DFT results

Al4PAs3 (Cm), (010) surface, 6.0 Å film; HSE06@PBE; ionization potential (IP): 5.85 eV
In$_{3}$NAs$_{2}$ (P3m1), S$_\text{As}$ (site 2 of 2), 12.5% S; GGA-PBEsol; density of electronic states g(E) within roughly 0.4 eV on either side of the Fermi level: 0.123 states/eV per atom
(111)-oriented gold surface, 11.8 Å film; PBEsol+D3(BJ); E$_{vac}$ − E$_{F}$: 5.31 eV; vs experimental value: work function = 5.26 eV (fcc, single crystal, (111) face)
geikielite (magnesium titanate) (R$\bar{3}$); LDA; low-frequency dielectric constant: 17.7; vs experimental value: static permittivity = 17 (ceramic, at 1 MHz)
HfTiN$_{2}$ (P4/mmm), P$_\text{N}$ (next to 2 Hf and 4 Ti), 12.5% P; GGA-PBEsol; unit-cell parameter a: 3.144 Å; cell length c: 4.530 Å; average nearest-neighbor distance at the 6-coordinate dopant site: 2.410 Å; per-atom volume change ΔV/V$_{0}$: 6.969 %
SnGeS4 (P-3m1); rev-vdW-DF2; calculated largest energy gap near the Fermi level: 0.538 eV; calculated occupied-unoccupied gap: 0.538 eV
(11$\bar{2}$0)-oriented ferroelectric lithium niobate surface, 7.7 Å film; GGA-PBEsol; E$_{surf}$: 1.22 J/m2
Ge$_{5}$Si (P3m1); r²SCAN; unit-cell parameter a: 3.964 Å; cell length c: 19.65 Å
LiPdGa$_{2}$ (Fm$\bar{3}$m), neutral V$_\text{Pd}$, 32-atom cell; SCAN; density of electronic states g(E) within roughly 0.4 eV on either side of the Fermi level: 0.245 states/eV per atom
(11$\bar{2}$0)-oriented KCaCO$_{3}$F surface (P$\bar{6}$m2), 12.9 Å film; LDA (remark: doubtful: it includes the strain energy of another functional's geometry); E$_{surf}$: 0.63 J/m2
(111)-oriented nickel disilicide surface (Fm$\bar{3}$m), 9.3 Å film; RPBE; density of electronic states g(E) within roughly 0.2 eV on either side of the Fermi level: 0.334 states/eV per atom
Hf$_{4}$Se$_{3}$S$_{5}$ (Cm); PET-OMat-S (machine-learned potential) (remark: doubtful: it includes the strain energy of another functional's geometry); ΔE$_{f}$: -1.48 eV per atom
Ag3Cu3Sn2 (Pmm2), In substituting for Sn (site 2 of 2), 25% In; GGA-PBEsol; unit-cell parameter a: 4.479 Å; b-axis length: 5.765 Å; cell length c: 4.972 Å; average nearest-neighbor distance at the 12-coordinate dopant site: 2.867 Å; per-atom volume change ΔV/V$_{0}$: -0.494 %
Al$_{5}$GaN$_{6}$ (P31m), Zn$_\text{Al}$ (site 2 of 2), 20% Zn; HSE (remark: doubtful); total spin magnetic moment of the cell: 0.111 μB; largest on-site spin moment: 0.023 μB
PtPdSe$_{2}$S$_{2}$ (P2$_{1}$/c); GGA-PBE; calculated direct band gap: 0.510 eV
KNaTa$_{2}$O$_{6}$ (R3); PW91; hole effective mass (harmonic mean over directions): 4.231 m_0; enthalpy of mixing ΔH$_{mix}$ from the R$\bar{3}$ end members NaTaO$_{3}$ and KTaO$_{3}$: 13.85 meV per atom
GeSb$_{2}$Se$_{2}$Te$_{2}$ (R3m), isolated sheet, 2 layers; HSE (remark: doubtful); ionization potential (IP): 5.90 eV
stishovite (silica), (100) surface plane, 10.6 Å film; optB88-vdW; ionization potential (IP): 8.79 eV; vs experimental value: SiO2 (amorphous): ionisation energy = 9.4 eV
(001)-oriented tetragonal calcium tungstate surface, 5.8 Å film; GGA-PBE; calculated direct band gap: 4.291 eV
MgSc (P4/mmm); LDA; density of electronic states g(E) within roughly 0.4 eV on either side of the Fermi level: 1.111 states/eV per atom
cubic zirconium carbide, N$_\text{C}$, 1 in 16; rVV10 (remark: doubtful: it includes the strain energy of another functional's geometry); energy of substitution: -2.25 eV
tantalum phosphide (I4$_{1}$md); r²SCAN; cell volume per atom: 15.8 Å^3/atom
Al5GaInPAs6 (No. 8); GFN1-xTB (tight binding); cell volume per atom: 22.4 Å^3/atom
rock-salt chromium nitride (Fm$\bar{3}$m); CHGNet 0.3.0 (machine-learned potential) (remark: not the ground state); cell volume per atom: 9.0 Å^3/atom; vs experimental value: volume = 8.92 Å³/atom (diffraction)